Calculated properties

Compound & Space group & Case & Functional & Remark & Result & observed \\
\hline
BSi$_{2}$As & #122 & biaxial ε$_{∥}$ = -0.75%, (001) plane & HSE06 & - & calculated lowest direct bandgap 0.645 eV; energy relative to the unstrained structure 1.405 meV per atom; half-trace of the in-plane stress tensor (compression negative) -1.855 GPa & - \\
CrNi2Ag & P4/mmm & - & r2SCAN & without LO-TO splitting & top zone-centre optical mode 304 cm-1 & - \\
Ir$_{3}$InAl$_{2}$ & #123 & in the Ni$_{3}$InAl$_{2}$ lattice & HSE12s & - & electronic DOS in a window of about ±0.2 eV centered on the Fermi energy 0.154 states/eV per atom & - \\
HgI$_{2}$Br & #1 & - & rVV10 & - & G$_{H}$ 4.60 GPa; modulus of elasticity (Hill average) 12.42 GPa; Γ-point frequency of the computational cell's topmost phonon branch 205.6 cm-1; Poisson's ratio ν$_{H}$ in the Hill approximation 0.349 & - \\
In$_{2}$SnPb & #119 & -2% strain applied along the [010] axis & PBEsol & - & electronic DOS in a window of about ±0.2 eV centered on the Fermi energy 0.525 states/eV per atom & - \\
Rb2BiOF5 & I4mm & - & PBE0 & - & calculated energy band gap 4.7 eV & - \\
LiY$_{2}$AuO$_{2}$Te$_{2}$ & #115 & - & HISS & - & atomic volume 20 Å³/atom & - \\
Al2PSbO8 & Cmmm & - & PBEsol & - & frequency of the lowest Γ-point optical mode (negative values denote imaginary frequencies) 166.6 cm-1; mean clamped-ion dielectric constant 3.837; polarization-averaged long-wavelength refractive index 1.959 & - \\
NbSiAs & #129 & biaxial ε$_{∥}$ = -3%, (110) plane & HSE06 & - & atomic volume 15 Å³/atom & unstrained NbSiAs (P4/nmm): volume = 16.04 Å³/atom (diffraction) \\
Y$_{3}$PdAg$_{2}$ & #123 & 0.5 GPa & r²SCAN+SOC & - & atomic volume 23 Å³/atom & - \\
NaZnSeH & #166 & biaxial ε$_{∥}$ = +1.5%, (11-20) plane & PBEsol+D3(BJ) & - & calculated energy band gap 2.0 eV & - \\
MnAu$_{5}$ & #189 & 9 GPa & MACE-MPA-0 (machine-learned potential) & - & atomic volume 17 Å³/atom & - \\
Si$_{3}$Al$_{5}$ & #65 & - & SCAN & - & ΔH$_{f}$ 0.2 eV/atom & - \\
TaMoS3Te & P3m1 & +2% biaxial strain in the (0001) plane, other dimensions held & r²SCAN+rVV10 & doubtful: a missing or small moment may come from starting with too little spin, or none & electronic DOS in a window of about ±0.2 eV centered on the Fermi energy 0.556 states/eV per atom; largest atomic spin magnetic moment 0.000 μ_B & - \\
CaTlAlS$_{4}$ & #63 & - & HSE06 & - & calculated energy band gap 1.7 eV & - \\
Nb2PdC & R-3m & - & PBEsol & - & single-crystal elastic constant C13 143.4 GPa; single-crystal elastic constant C33 364.9 GPa; single-crystal elastic constant C44 68.80 GPa; Poisson's ratio ν$_{H}$ in the Hill approximation 0.339; longitudinal sound speed in the polycrystalline material 5.992 km s⁻¹; S-wave velocity of the polycrystalline material 2.961 km s⁻¹ & - \\
TiNb$_{2}$Cr & #123 & - & HSE06 & doubtful: the cell is unstable against strain in DFT & G$_{H}$ 52.52 GPa; modulus of elasticity (Hill average) 142.7 GPa; single-crystal elastic constant C11 326.0 GPa; single-crystal elastic constant C12 94.51 GPa; single-crystal elastic constant C13 112.7 GPa; single-crystal elastic constant C33 236.7 GPa & - \\
VFeF$_{6}$ & #148 & - & MACE-MPA-0 (machine-learned potential) & without LO-TO splitting & top zone-centre optical mode 509 cm-1 & - \\
LiZnSH & #166 & - & MS0 & - & calculated lowest direct bandgap 3.994 eV & - \\
WAg$_{5}$ & #155 & - & PBEsol & - & electronic DOS in a window of about ±0.2 eV centered on the Fermi energy 0.983 states/eV per atom; G$_{H}$ 42.73 GPa; modulus of elasticity (Hill average) 117.2 GPa; single-crystal elastic constant C11 238.2 GPa; single-crystal elastic constant C12 129.3 GPa; single-crystal elastic constant C13 101.2 GPa & - \\
Ga$_{2}$Sc$_{2}$AlN$_{5}$ & #160 & 12 GPa & evGW0@r²SCAN & - & calculated energy band gap 1.9 eV & - \\
Cu$_{2}$HgSiSe$_{2}$S$_{2}$ & #42 & - & PBEsol & - & atomic volume 20 Å³/atom & - \\
NbNi$_{6}$Ga & #187 & - & SevenNet-l3i5 (machine-learned potential) & - & G$_{H}$ 63.27 GPa; modulus of elasticity (Hill average) 172.7 GPa; single-crystal elastic constant C11 305.5 GPa; single-crystal elastic constant C12 176.0 GPa; single-crystal elastic constant C13 154.7 GPa; single-crystal elastic constant C33 338.2 GPa & - \\
La$_{4}$Y$_{2}$O$_{9}$ & #156 & - & PBEsol & - & frequency of the lowest Γ-point optical mode (negative values denote imaginary frequencies) 53.43 cm-1; mean clamped-ion dielectric constant 4.786; mean κ$_{lat}$ (T = 300 K) 2.809 W/m·K; κ$_{L}$ (⊥ c, 300 K) 2.920 W/m·K; lattice thermal conductivity κ$_{L}$ along c at 300 K 2.588 W/m·K; direction-averaged lattice contribution to the thermal conductivity at 300 K with every element isotopically pure 2.810 W/m·K & - \\
SrCaNCl & #160 & - & PET-MAD-S 1.6+D3(BJ) (machine-learned potential) & - & atomic volume 21 Å³/atom & - \\
HgZnTe$_{2}$ & #122 & 1.5 GPa & LDA & - & calculated lowest direct bandgap 0.256 eV & - \\
AlInGa2S4Se2 & P1 & +1.6% uniaxial strain along [010] & PBEsol & - & energy relative to the unstrained structure 0.764 meV per atom; uniaxial stress (tension positive) 0.653 GPa & - \\
VPd$_{7}$ & #139 & +2% strain applied along the [110] axis & GFN1-xTB (tight binding) & without LO-TO splitting & top zone-centre optical mode 204 cm-1 & - \\
TiCu$_{3}$S$_{4}$ & #121 & - & PBEsol & - & ΔH$_{f}$ -0.6 eV/atom & - \\
Cs$_{2}$TlPO$_{4}$ & #44 & - & r²SCAN+D3(BJ)-ATM & - & effective mass of electrons 0.93 mₑ & - \\
AgSn2Te3 & Immm & - & r2SCAN & - & atomic volume 29 Å³/atom & - \\
Mg5PdAl & P4/mmm & - & HISS & - & bulk modulus B$_{0}$ 53 GPa & - \\